Calculated properties

W3MoSe8 (space group Imm2); optB88-vdW; computed energy gap: 0.83 eV
1T-SnSe2 (space group P-3m1); r²SCAN+D3(BJ); computed energy gap: 0.61 eV; vs observed: band gap 1.31 eV (indirect absorption edge at 5-300 K)